crystal  symmetry  system  theory  result  lab value
orthorhombic Tl<sub>6</sub>SiGeF<sub>14</sub>  Cmmm, No. 65  -  PET-MAD-S 1.6 (machine-learned potential)  volume 16.7 Å³ per atom  -
alpha-GeS  Pnma, No. 62  Sb<sub>S</sub> defect, 1 out of 16  LDA  theoretical widest gap near the Fermi level 0.455 eV; theoretical gap between filled and empty levels 0.000 eV  undoped GeS (orthorhombic layered, Pnma): band gap 1.69 eV (80 K, optical absorption)
tetragonal MnAu<sub>2</sub>  I4/mmm, No. 139  (110) slab, 11.8 Å slab  PBEsol  density of states within about 0.2 eV of the Fermi level 0.452 states/eV per atom; spin polarisation near the Fermi level -23.82 %; largest spin moment on one atom 3.879 μB  -
monoclinic Nb<sub>2</sub>WMo<sub>2</sub>  C2/m, No. 12  (110) slab, 8.5 Å slab  LDA  work function 4.09 eV  -
monoclinic AlBN<sub>2</sub>  Cm, No. 8  (010) slab, 6.7 Å slab  PBEsol  ionization energy 4.91 eV  -
trigonal Ag<sub>2</sub>PdSn  P3m1, No. 156  -  PBEsol  volume 17.9 Å³ per atom  -
MnO  R-3m  neutral O interstitial, under +4.5% of biaxial strain in the (0001) plane, 32-atom cell  r2SCAN  net spin moment of the cell 0.000 μB; largest spin moment on one atom 4.105 μB  -
Ba2CaMoO6  Fm-3m  -  r2SCAN  theoretical band gap 2.43 eV  -